stannite Cu2CdSiTe4, +1% biaxial strain parallel to (110) by evGW@r2SCAN -> calculated band-gap energy 0.86 eV
GaAl5N3P3 (space group P3m1) by DFT-PBEsol -> elastic stiffness c44 51.45 GPa, polycrystalline Poisson's ratio ν (Hill average) 0.289, H_V (empirical estimate) 8.710 GPa, longitudinal wave velocity of the polycrystalline aggregate 7.848 km/s, polycrystalline transverse sound velocity 4.278 km/s, θ_D from elastic constants 577.2 K
MnCuAl (space group P4/nmm) by PBEsol+SOC -> electronic density of states near the Fermi level (within about 0.2 eV) 0.632 states/eV per atom
ordered RbLiS0.5Se0.5 (space group No. 99) by DFT-r2SCAN -> calculated minimum vertical band gap 3.253 eV
InAlN2 (space group R3m), -1.6% biaxial strain in the (10-10) plane by DD-RSH-CAM -> calculated band-gap energy 2.22 eV; vs observed: Al0.5In0.5N (alloy, wurtzite, P63mc): optical gap = 2.56 eV (film, sputtered on sapphire, degenerate n-type 10^20-10^21 cm-3, Burstein-Moss shifted)
ordered CsYMg0.5Cd0.5Se3 (space group No. 38), using the Cs2Y2MgZnSe6 cell parameters by DFT-PBEsol -> low-frequency dielectric constant 11.8
barium carbonate (space group No. 40) by DFT-HSE06 -> volume per atom 16.7 A^3/atom; vs observed: BaCO3 (Pnma): volume = 15.23 Å³/atom (298 K, diffraction)
CuO (space group P42/mmc), -0.8% uniaxial strain along [100] by DFT-r2SCAN -> wavenumber of the lowest-lying optical phonon at the Brillouin zone centre (negative if imaginary) 176.1 1/cm
GdSiO (space group No. 12), +2% [11-20] uniaxial strain by DFT-HSE06 -> magnetization M 0.00 Bohr magnetons per atom
SnSi6C7 (space group I-4m2) by DFT-HSE06 -> calculated band-gap energy 1.95 eV
Ge2Bi2Se5 (space group No. 160) by rVV10 -> bulk modulus 35 GPa
Rb2ScCl5 (space group P4/mmm) by WC -> wavenumber of the lowest-lying optical phonon at the Brillouin zone centre (negative if imaginary) 32.80 1/cm
InAl5P6 (space group No. 146) by DFT-PBEsol -> polycrystalline transverse sound velocity 3.828 km/s, θ_D from elastic constants 459.2 K
L12 CrNi3 (space group No. 221) by DFT-r2SCAN -> a 3.528 Å, density ρ 8.627 g cm⁻³, nearest-neighbor distance averaged over all atoms 2.494 Å, average distance between Cr and its 12 nearest neighbours 2.494 Å
Cu6SnWSe4S4 (space group No. 44) by DFT-PBEsol -> volume per atom 20.5 A^3/atom
K2LaYO4 (space group No. 10) by DFT-PBEsol -> heat of formation -2.74 eV atom⁻¹